Within r2SCAN, VGa4 (Im-3m) is found to have a mass per unit volume of 5.77 g cm⁻³, a cohesive energy of the solid of 3.30 eV atom⁻¹ and a density of states at the Fermi level of 0.34 per eV per atom.

La$_2$Rh$_2$Pb(010) (No. 65) was studied in RPBE, where its DFT-RPBE adsorption energy E$_{ad}$ of molecularly adsorbed N$_2$ equals -0.09 eV.

Pb3I4Br2 (R-3m) was studied in r2SCAN+rVV10, where its cell volume per atom equals 40.1 A^3/atom.

NaMg$_2$Zr$_2$C (No. 164) was studied in r2SCAN, where its mass per unit volume equals 3.37 g cm⁻³, its E$_{compound}$ − E$_{competing}$ phases equals 37 meV atom⁻¹, its cohesive energy of the solid equals 4.25 eV atom⁻¹ and its density of states at the Fermi level equals 0.62 per eV per atom.

Within r2SCAN, CaIF (No. 129) is found to have a formation enthalpy of -3.06 eV atom⁻¹.

Within r2SCAN+rVV10, Rb$_3$Cu$_3$As$_2$ (No. 217) is found to have a calculated band gap of 0.10 eV.

Ra$_2$ZnBi$_2$ (No. 72) was studied in HSE06, where its calculated band gap equals 0.78 eV.

HF with O=C(O)C(F)(F)C(F)(F)F, 235 °C, 20000 Pa was studied in B3LYP-D3(BJ) (remark: the pressure is the additive's, beside 1,000 Pa of HF), where its nitride-surface TS energy for the helper-assisted pathway equals -0.48 eV and its transition state energy on oxide with the additive equals 0.25 eV.

CsCaP(0001) (No. 166) was studied in r2SCAN+rVV10, where its VBM depth below vacuum equals 1.55 eV.

Within r2SCAN, LaRh$_3$B$_2$(20$\bar{2}$1) (No. 191) is found to have an E$_{surf}$ of 1.59 J m⁻².

Ca$_3$PBrCl$_2$ (No. 123) was studied in r2SCAN, where its magnetic moment per atom equals 0.00 Bohr magnetons per atom.

tetragonal LaSeF was studied in r2SCAN+rVV10, where its magnetic moment per atom equals 0.00 Bohr magnetons per atom.

In the lab, BaPt (P63/mmc) shows a volume of 30.01 Å³/atom (293 K, diffraction). BaPt (No. 194) was studied in PBE, where its cell volume per atom equals 31.0 A^3/atom.

Ag$_2$Au$_3$S$_5$ (No. 12) was studied in HSE06, where its calculated minimum direct band gap equals 1.74 eV and its calculated E$_g$^SOC equals 0.89 eV.

the compound PtAl$_2$ (C$_1$) with aluminum richness equal to 0.56 was studied in PBE (five facets), where its {100} facet exposure percentage equals 4.86 %, its fraction of the surface made up of the dominant crystal faces equals 73.1 %, its work-function spread across facets equals 106 meV and its mean value of the surface stress equals -0.988 N/m.

C15 ScAl2 (Fd-3m) was studied in r2SCAN, where its magnetic moment per atom equals 0.00 Bohr magnetons per atom.